Hg₂LaNaO₁₂Ti₄ in Imm2, without spin polarization by r2SCANh → computed minimum direct band gap 2.93 eV, crystal density 6.93 g cm⁻³
AcAs in Fm-3m by HSE06 → computed minimum direct band gap 0.73 eV
Cl₆GeRb₂ in Fm3̄m by HSE06 → computed minimum direct band gap 3.26 eV, computed band gap with SOC 3.24 eV
O₆Sb₂W in P1̄ by HSE06 → computed minimum direct band gap 2.46 eV; vs measured: O6Sb2W (P-1): band gap 2.42 eV (nanostructure, UV-vis absorption edge of a suspension)
Be₄O₇SrZr in P6₃mc by HSE06 → computed minimum direct band gap 6.54 eV
CaSe2 in Pa-3 by HSE06 → computed minimum direct band gap 3.16 eV
AlCdMgNaTe₄ in I4̄ by HSE06 → computed minimum direct band gap 2.50 eV, crystal density 4.19 g cm⁻³, energy relative to competing phases 15 meV/atom
Ba₃Nb₆O₂₆Si₄ in P31m by r2SCANh → computed minimum direct band gap 4.25 eV, crystal density 4.54 g cm⁻³, energy relative to competing phases -18 meV/atom
BeS₂Zn in I4̄2d by HSE06 → computed minimum direct band gap 4.15 eV
O₆Sr₃Te in P1̄ by HSE06 → computed minimum direct band gap 5.19 eV, crystal density 5.53 g cm⁻³, energy relative to competing phases 10 meV/atom
BaCdP₂Pb in R3̄m by HSE06 → computed minimum direct band gap 0.48 eV
GeSn₂ in Pnna by HSE06 → computed minimum direct band gap 1.34 eV
ordered ZnSb₁.₅As₀.₅ in P2₁/c by HSE06 → computed minimum direct band gap 0.87 eV
GeIrS₂ in P2₁/c by r2SCANh → computed minimum direct band gap 1.03 eV, computed band gap with SOC 0.74 eV, crystal density 7.59 g cm⁻³, energy relative to competing phases 69 meV/atom
As₂In₃P in Cmc2₁ by HSE06 → computed minimum direct band gap 0.80 eV; vs measured: As2In3P (alloy, F-43m): band gap 0.7 eV (0 K, transmission edge and photoluminescence)
AlLa₃O₆ in Cmc2₁ by HSE06 → computed minimum direct band gap 5.85 eV
rock-salt YN in Fm-3m by HSE06 → computed minimum direct band gap 1.54 eV, computed band gap with SOC 1.06 eV, crystal density 5.87 g cm⁻³, energy relative to competing phases -306 meV/atom; vs measured: smallest direct gap 1.45 eV (powder, optical absorption edge), band gap 1.5 eV, density 5.9 g/cm³ (cubic, theoretical density)
TlAlO2 in Ima2 by HSE06 → computed minimum direct band gap 3.70 eV, computed band gap with SOC 3.37 eV
AlO₁₂Re₃ in Ia3̄ by r2SCANh → computed minimum direct band gap 5.55 eV, crystal density 4.35 g cm⁻³, energy relative to competing phases 35 meV/atom
Bi₆Ir₇PtS₇Sb₃ in R3 by HSE06 → computed minimum direct band gap 1.01 eV
fergusonite NbO₄Sm by HSE06 (remark: 4f levels left out) → computed minimum direct band gap 5.35 eV, computed band gap with SOC 5.24 eV; vs measured: band gap 4.95 eV (monoclinic fergusonite, powder, UV-vis diffuse reflectance)
ZnIr2Se4 in Fd-3m by HSE06 → computed minimum direct band gap 1.69 eV
ordered LuI₀.₅Br₂.₅ in R3m by HSE06 → computed minimum direct band gap 4.85 eV
Al₄H₃LiO₈ in Pm by HSE06 → computed minimum direct band gap 7.40 eV
Ac2Sn2O7 in Fd-3m by HSE06 → computed minimum direct band gap 3.91 eV, computed band gap with SOC 3.77 eV
W4Te2Se3S3 in R3m by r2SCAN+rVV10 → computed minimum direct band gap 1.51 eV
Al₄O₉Rh₂ in P6₃/mcm by HSE06 → computed minimum direct band gap 4.20 eV, computed band gap with SOC 4.13 eV, crystal density 5.33 g cm⁻³, energy relative to competing phases 47 meV/atom
pyrochlore O₇Pt₂Y₂ by HSE06 → computed minimum direct band gap 3.61 eV
O₆Ti₂Zr in P1 by HSE06 → computed minimum direct band gap 4.38 eV, computed band gap with SOC 4.37 eV
CuAu-ordered Ga₀.₅Al₀.₅N in P4̄m2 by HSE06 → computed minimum direct band gap 4.17 eV, computed band gap with SOC 4.16 eV
ordered CdTe₀.₇₅S₀.₂₅ in P3m1 by HSE06 → computed minimum direct band gap 1.10 eV
Sn4O7 in P42/m by HSE06 → computed minimum direct band gap 1.68 eV